Computed values

Compound & Symmetry & System & observed & Theory & Remark & Result \\
\hline
SrGa2 & P6/mmm & -4.5% uniaxial strain along [1-100], other dimensions held & - & r2SCAN & doubtful & ΔE vs. the undeformed cell 24.58 meV per atom \\
Li$_{3}$TlTe$_{3}$ & Pm-3m, cubic & - & - & PBE & - & DOS near E$_{F}$ (about ±0.2 eV) 0.434 states/eV per atom; VRH shear modulus G 9.74 GPa; aggregate Young's modulus Y (VRH) 26.04 GPa; elastic stiffness constant C$_{11}$ 51.83 GPa; elastic stiffness constant C$_{12}$ 13.97 GPa; elastic stiffness constant C$_{44}$ 6.03 GPa \\
trigonal PtBi$_{2}$ & P31m, trigonal & - & - & PET-MAD-S 1.6 (machine-learned potential) & doubtful: it includes the strain energy of another functional's geometry & enthalpy of formation -0.21 eV/atom \\
Cu$_{2}$FeGeSe$_{4}$ & I-42m, tetragonal & on the lattice of Cu2FeSnSe4 & - & PBEsol & - & net magnetic moment μ 0.00 μB/atom \\
Na$_{2}$HCl & R-3m, rhombohedral & - & - & PBEsol+D3(BJ) & - & Debye temperature from elastic constants 370.1 K \\
FePt$_{2}$Ni$_{4}$ & R-3m, rhombohedral & - & - & PBEsol & - & DOS near E$_{F}$ (about ±0.2 eV) 1.415 states/eV per atom; spin polarisation of the electronic states near the Fermi level -72.15 %; maximum local spin moment 2.863 Bohr magnetons \\
ordered Sn$_{0.25}$Ge$_{0.75}$ & P-3m1, trigonal & -0.8% biaxial strain in the (0001) plane & - & PET-OMat-S (machine-learned potential) & - & wavenumber of the lowest-lying optical phonon at the Brillouin zone centre (negative if imaginary) 34.63 1/cm \\
TiNbO$_{4}$ & Cmmm, orthorhombic & - & - & r2SCAN & - & enthalpy of formation -3.04 eV/atom \\
WP2 & C2/m & - & volume 14.60 Å³/atom (diffraction) & PBEsol & - & mean atomic volume 14.4 Å³ per atom \\
wurtzite ZnS & P6$_{3}$mc, hexagonal & - & bulk modulus 80 GPa (energy-dispersive x-ray diffraction in a diamond anvil cell) & SevenNet-0 (machine-learned potential) & - & compression modulus 70 GPa \\
AuSbS$_{2}$ & C2/m, monoclinic & - & - & PBE & - & mean atomic volume 22.1 Å³ per atom \\
hexagonal Ge$_{2}$Sb$_{2}$Te$_{5}$ & P-3m1, trigonal & -1% biaxial strain in the (0001) plane & - & rev-vdW-DF2 & - & mean atomic volume 29.8 Å³ per atom \\